Within rev-vdW-DF2, ZnGeO$_{3}$ (zinc metagermanate) (No. 11) is found to have an electron effective mass of 0.29 m0. Cu2TiSe2Te (Imm2) (on the lattice of Cu2SnSe2Te) was studied in HSEsol, where its calculated bandgap energy equals 1.10 eV. AuAg$_{2}$K$_{3}$As$_{2}$ (No. 12) (+2.4% biaxial strain in (001), no Poisson relaxation) was studied in HSEsol, where its calculated bandgap energy equals 1.64 eV. Within r2SCAN, BaCaMnCoO5 (I4/mmm) (-1% uniaxial strain along [001]) is found to have a N(E) within ~0.4 eV of E$_{F}$ of 0.211 states/eV per atom, a spin polarization P close to the Fermi level of -65.86 %, a highest spin magnetic moment among all atomic sites of 3.329 μ_B, an energy relative to the unstrained structure of 2.887 meV/atom and a uniaxial normal stress (compression negative) of -3.634 GPa. CdNaRbTe$_{2}$ (No. 8) was studied in PBEsol, where its mean atomic volume equals 34.6 Å³ per atom. Cd$_{7}$S$_{3}$Te$_{4}$ (No. 160) was studied in r2SCAN, where its mean atomic volume equals 30.9 Å³ per atom. CdZn$_{3}$Mg$_{4}$Se$_{8}$ (No. 5) was studied in PBEsol, where its electron effective mass equals 0.14 m0. Within PBEsol+D3(BJ), AuAlTe2 (I-42d) is found to have a mean atomic volume of 28.5 Å³ per atom. Within r2SCAN, ZrIrGa5 (P4/mmm) is found to have a ΔE$_{f}$ of -0.53 eV atom⁻¹. NiRh$_{2}$ScB (No. 123) was studied in PBEsol+SOC, where its N(E) within ~0.2 eV of E$_{F}$ equals 0.056 states/eV per atom. Within PET-OMat-S (machine-learned potential), Al$_{3}$InP$_{4}$ (No. 38) is found to have a mean atomic volume of 22.1 Å³ per atom. Within MACE-MPA-0 (machine-learned potential), PtCa$_{2}$O$_{4}$ (No. 65) is found to have a modulus of rigidity (Hill average) of 47.82 GPa, a Hill-averaged Young's modulus of 123.1 GPa, a ν$_{H}$ of 0.287, a longitudinal sound velocity v$_{l}$ (polycrystalline) of 5.393 km s⁻¹, a polycrystalline transverse sound velocity of 2.945 km s⁻¹ and a Debye temperature from elastic constants of 400.1 K. Ir3AgCu4 (Cm) (-1% biaxial strain in the (001) plane) was studied in GAM, where its calculated bandgap energy equals 0.00 eV. stannite copper manganese tin sulfide (No. 121) (+1% axial strain in the [001] direction) was studied in PBEsol, where its mean atomic volume equals 19.6 Å³ per atom. PtTi (No. 129) was studied in PBEsol, where its mean atomic volume equals 15.7 Å³ per atom. Measurements on PtTi (Pm-3m) find a volume of 16.26 Å³/atom (diffraction). Within PBEsol, W$_{4}$BC (No. 13) is found to have a calculated bandgap energy of 0.00 eV. Within rev-vdW-DF2, Ti2TaC (P63/mmc) (at 20 GPa) is found to have a mean atomic volume of 12.9 Å³ per atom. InSc$_{2}$S (No. 166) (+1.5% axial strain in the [1$\bar{1}$00] direction) was studied in r2SCAN, where its N(E) within ~0.2 eV of E$_{F}$ equals 0.486 states/eV per atom, its mean Fermi speed equals 4.019 10⁵ m/s, its energy relative to the unstrained structure equals 1.410 meV/atom and its uniaxial normal stress (compression negative) equals 1.384 GPa. Sn$_{2}$Cd$_{2}$Se$_{3}$Te (No. 99) was studied in r2SCAN, where its mean atomic volume equals 26.5 Å³ per atom. VLiSe$_{2}$ (No. 160) ((0001)-plane biaxial strain: +0.75%) was studied in r2SCAN, where its calculated smallest direct gap equals 0.666 eV. Within r2SCAN+rVV10, SnTi$_{2}$Cd$_{2}$O$_{8}$ (No. 12) is found to have a directional harmonic mean hole mass ⟨1/m$_{h}$*⟩⁻¹ of 1.423 m0. Sn$_{4}$TiZr$_{4}$Sc (No. 83) was studied in PET-OMat-S (machine-learned potential), where its softest optical mode frequency at q = 0 (negative if unstable) equals 86.40 1/cm. Within r2SCAN, Al$_{6}$Ni$_{5}$Pt (No. 65) is found to have a ΔE$_{f}$ of -0.75 eV atom⁻¹. GeAs$_{2}$Te$_{4}$ (No. 166) (ordered R$\bar{3}$m structure with 20% unlike-atom pairs) was studied in HSE06, where its calculated bandgap energy equals 0.00 eV.